DFT results

At the r2SCAN level, TlHgGe2O7 in Imma shows a highest magnetic moment on any atom of 0.33 μ_B, a net magnetization of 0.09 T, an unsigned degree of spin polarisation at EF of 100 % and an energy gain of the FM state over the most stable alternative spin configuration of 24 meV per magnetic atom.

According to r2SCAN, Ti₂CoAl₃ in R-3m, rhombohedral has a highest magnetic moment on any atom of 0.83 μ_B, a net magnetization of 0.36 T, an unsigned degree of spin polarisation at EF of 13 % and an energy gain of the FM state over the most stable alternative spin configuration of 10 meV per magnetic atom.

According to r2SCAN, Ca₂Ni₇Rh₃ in P6/mmm, hexagonal (remark: the magnetic order is undecided) has a highest magnetic moment on any atom of 0.66 μ_B, a net magnetization of 0.00 T, an unsigned degree of spin polarisation at EF of 0.00 % and an energy gain of the FM state over the most stable alternative spin configuration of -2 meV per magnetic atom.

At the r2SCAN level, Ti5Ta2Si2N10 in R-3m (remark: the magnetic order is undecided) shows a highest magnetic moment on any atom of 0.12 μ_B, a net magnetization of 0.02 T, an unsigned degree of spin polarisation at EF of 10 % and an energy gain of the FM state over the most stable alternative spin configuration of 0.0 meV per magnetic atom.

In the lab, CuF2 (P21/c) shows an ordered moment of 0.75 μB (for Cu, at 1.9 K, by neutron diffraction, on a powder). At the HSE06+D3 level, copper difluoride in Fmm2, orthorhombic shows a highest magnetic moment on any atom of 0.81 μ_B, a net magnetization of 0.00 T and an energy gain of the FM state over the most stable alternative spin configuration of -6 meV per magnetic atom.

According to r2SCAN, MgTi₇Al₈ in I4/mmm, tetragonal (remark: the magnetic order is undecided) has a highest magnetic moment on any atom of 0.99 μ_B, a net magnetization of 0.13 T, an unsigned degree of spin polarisation at EF of 13 % and an energy gain of the FM state over the most stable alternative spin configuration of 2 meV per magnetic atom.

According to r2SCAN, Mo₁₂FeSi₃ in Pmmm, orthorhombic has a highest magnetic moment on any atom of 2.89 μ_B, a net magnetization of 0.00 T, an unsigned degree of spin polarisation at EF of 0.00 % and an energy gain of the FM state over the most stable alternative spin configuration of -118 meV per magnetic atom.

According to r2SCAN+U+rVV10, vanadium(IV) sulfide in P1, triclinic (remark: the magnetic order is undecided) has a highest magnetic moment on any atom of 1.25 μ_B, a net magnetization of 0.21 T, an unsigned degree of spin polarisation at EF of 71 % and an energy gain of the FM state over the most stable alternative spin configuration of 1 meV per magnetic atom.

According to r2SCAN, Cu10MnPd(PO4)4 in P1 has a highest magnetic moment on any atom of 4.00 μ_B, a net magnetization of 0.00 T and an energy gain of the FM state over the most stable alternative spin configuration of -1 meV per magnetic atom.

At the r2SCAN level, Tc₃Ge in P6₃/mmc, hexagonal (remark: the magnetic order is undecided) shows a highest magnetic moment on any atom of 0.46 μ_B, a net magnetization of 0.00 T, an unsigned degree of spin polarisation at EF of 0.00 % and an energy gain of the FM state over the most stable alternative spin configuration of -3 meV per magnetic atom.

At the r2SCAN level, A15 Ta3Au in Pm-3n (remark: the magnetic order is undecided) shows a highest magnetic moment on any atom of 0.07 μ_B, a net magnetization of 0.07 T, an unsigned degree of spin polarisation at EF of 2 % and an energy gain of the FM state over the most stable alternative spin configuration of 1 meV per magnetic atom.

According to r2SCAN+U, MnFeMoSb₂(PO₄)₆ in R3, rhombohedral (remark: the magnetic order is undecided) has a highest magnetic moment on any atom of 4.39 μ_B, a net magnetization of 0.08 T and an energy gain of the FM state over the most stable alternative spin configuration of -6 meV per magnetic atom.